Compound; Space group; Case; experiment; Theory; Remark; Result
BeCdGe2As4; I-4; In atom occupying a Cd lattice site, 1 in 5; -; mBJ; -; "calculated largest gap near EF 0.886 eV; calculated ε(lowest unoccupied) − ε(highest occupied) 0.000 eV"
Bi2GeO5; Cm; N atom occupying an O lattice site (site 3 of 4), 1 in 20; Bi2GeO5 (orthorhombic, Cmc21): optical gap 3.35 eV (powder, nanostructure, from absorption edge near 370 nm, nanosheet microflowers, UV-vis diffuse reflectance); HISS; -; "calculated largest gap near EF 1.972 eV; calculated ε(lowest unoccupied) − ε(highest occupied) 0.535 eV; net spin magnetization integrated over the cell 1 μB; largest local spin magnetic moment μ_spin 0.515 μB"
monoclinic ZrO2; P21/c; -; band gap 5.5 eV; DD-RSH-CAM; -; "calculated largest gap near EF 6.301 eV; calculated ε(lowest unoccupied) − ε(highest occupied) 6.301 eV"
KPO2F2; Pnma; neutral P monovacancy, 24-atom cell; -; DD-r²SCANH; -; "calculated largest gap near EF 8.270 eV; calculated ε(lowest unoccupied) − ε(highest occupied) 8.270 eV; net spin magnetization integrated over the cell 3 μB; largest local spin magnetic moment μ_spin 0.714 μB"
CsZnAs; C2/m; Sn atom occupying an As lattice site, 1 in 12; -; r²SCAN+D3(BJ); -; "calculated largest gap near EF 1.012 eV; calculated ε(lowest unoccupied) − ε(highest occupied) 0.000 eV"
ordered Mg0.5Hg0.5I; P63/mmc; neutral Hg monovacancy, 32-atom cell; -; TASK; -; "calculated largest gap near EF 5.258 eV; calculated ε(lowest unoccupied) − ε(highest occupied) 5.258 eV"
InGaAl2O6; R-3; neutral Ga on the Al site, 40-atom cell; -; DFT-HSE06; -; "calculated largest gap near EF 4.892 eV; calculated ε(lowest unoccupied) − ε(highest occupied) 4.892 eV"
normal spinel MgAl2O4; -; Sr atom occupying a Mg lattice site, 1 in 8; -; DFT-PBEsol; -; "calculated largest gap near EF 4.693 eV; calculated ε(lowest unoccupied) − ε(highest occupied) 4.693 eV"
cubic BaZrO3; -; -; band gap 5.3 eV (cubic perovskite); r²SCAN+D3(BJ)-ATM; -; "calculated largest gap near EF 3.742 eV; calculated ε(lowest unoccupied) − ε(highest occupied) 3.742 eV"
LaH2Cl; -; neutral La vacancy in a sheet, 72-atom cell; -; DFT-HSE06; doubtful: the cell's symmetry or starting geometry may have kept it from a lower structure; "calculated largest gap near EF 1.130 eV; calculated ε(lowest unoccupied) − ε(highest occupied) 0.883 eV"
ordered CdS0.5Se0.5; P-4m2; neutral S monovacancy, 32-atom cell; -; DFT-HSE06; -; "calculated largest gap near EF 1.824 eV; calculated ε(lowest unoccupied) − ε(highest occupied) 1.824 eV"
Sc3InS6; R3; Sb atom occupying a S lattice site (site 2 of 2), 1 in 24; -; DD-RSH-CAM; -; "calculated largest gap near EF 1.472 eV; calculated ε(lowest unoccupied) − ε(highest occupied) 1.472 eV; net spin magnetization integrated over the cell 1 μB; largest local spin magnetic moment μ_spin 0.473 μB"
Cd2Hg2ZnS5; F222; -; -; r²SCAN+D3(BJ); -; "calculated largest gap near EF 0.916 eV; calculated ε(lowest unoccupied) − ε(highest occupied) 0.916 eV"
Mg2BeCdS4; R3m; neutral Mg on the Be site (site 1 of 2), 64-atom cell; -; DFT-HSE06; -; "calculated largest gap near EF 3.197 eV; calculated ε(lowest unoccupied) − ε(highest occupied) 3.197 eV"
La2WO6; P21/c; neutral O vacancy (site 1 of 3), 36-atom cell; -; DFT-r2SCAN; -; "calculated largest gap near EF 2.415 eV; calculated ε(lowest unoccupied) − ε(highest occupied) 0.866 eV"
Li2BaMnV2O8; P-3; -; -; DFT-r2SCAN; -; "calculated largest gap near EF 1.901 eV; calculated ε(lowest unoccupied) − ε(highest occupied) 1.901 eV"